First-principles data

formula  space group  system  method  remark  net moment [μB/atom]  experiment
Fe4STe3  I4mm  at 6 GPa  PBE+D3(BJ)  -  0.9  -
Mn2NiHgAl4  Pmmm  -  DFT-PBE  -  0.5  -
ErCoAgB2  I-4m2  -  PBEsol+SOC  -  0.5  -
Cd2InFeO5  P63/mmc  -  PBE+U  -  0.6  -
CuCo2Ni  Pmm2  strained +3.38% in shear between [100] and [001]  DFT-PBEsol  -  1.0  -
Mo3ReS5Se3  P3m1  (0001)-plane biaxial strain: +1.6%  optB88-vdW  -  0.0  -
lithium manganese phosphate  P-421m  -  DFT-PBEsol  not the ground state  0.7  -
TiReSe4  P-6m2  -  PBE+D3(BJ)  -  0.1  -
FeRuCo3Ni3  P-4m2  uniaxial strain ε = +1% along [100]  DFT-PBE  -  1.3  -
MnNiAlSn  F-43m  with the lattice vectors of MnNiGaSn  DFT-PBE  -  0.9  -
fcc iron  Fm-3m  -  DFT-PBE  not the ground state  1.1  Fe (fcc, Fm-3m): saturation moment per atom = 2.5 μB (film, metastable fcc, epitaxial, high-spin, lattice constant 3.65 A)
Co  Im-3m  -  DFT-PBE  -  1.7  saturation moment per atom = 1.41 μB (bcc)
Sr5Fe2CrO10  Fmm2  -  DFT (r2SCAN)  -  0.1  -
Mn3Ge  Pm-3n  uniaxial strain ε = -2% along [001]  DFT-PBEsol  -  0.5  unstrained Mn3Ge (D0_22, I4/mmm): saturation moment per atom = 0.23 μB (298 K, composition Mn3.4Ge)
VWO5  I4mm  with the lattice vectors of SnWO5  DFT-PBEsol  -  0.1  -
MnFePtNi  P4mm  (110)-plane biaxial strain: -0.8%  DFT-PBEsol  -  1.8  -
MnNiF4  Cmmm  uniaxial strain ε = -2.4% along [100]  PBE+U  -  0.5  -
K4MnPtF12  R-3m  -  hybrid DFT (HSE06)  -  0.2  -
WCr3O12  Pmm2  with the lattice vectors of WRe3O12  DFT (r2SCAN)  -  0.0  -
Sc2Fe17C3  R-3m  +2.4% [0001] uniaxial strain, lateral dimensions fixed  revPBE  -  1.4  -
Co5CuSn2  Pmm2  -  DFT-PBEsol  -  0.6  -
Mn3FeSi4  R3  uniaxial strain ε = +1% along [0001]  DFT-PBE  -  0.4  -
PbFe2SnO6  Fm-3m  -  PBE+U  -  0.8  -
FeNi3  Cmmm  with the lattice vectors of PdNi3  PW91  -  1.2  unstrained FeNi3 (Pm-3m): saturation moment per atom = 1.183 μB (magnetic induction)
CoFe2Ni  P4/mmm  with the lattice vectors of CoPd2Ni  BLYP  -  2.0  -
SrCo2HfO6  R-3c  -  PBE+U  -  0.0  -
CsCl-type PtMn  -  -  WC  not the ground state  2.2  -
KMgCrF6  Imma  -  DFT (r2SCAN)  -  0.3  -
B2 CoFe  -  -  DFT (r2SCAN)  -  2.4  saturation moment per atom = 2.5 μB (0 K)
Nb3VN4  Pm-3m  -  revPBE  -  0.1  -
Li2Ni2F7  Ima2  -  DFT (r2SCAN)  -  0.1  -
NiSO3  Pnma  -  PBE+U  -  0.0  -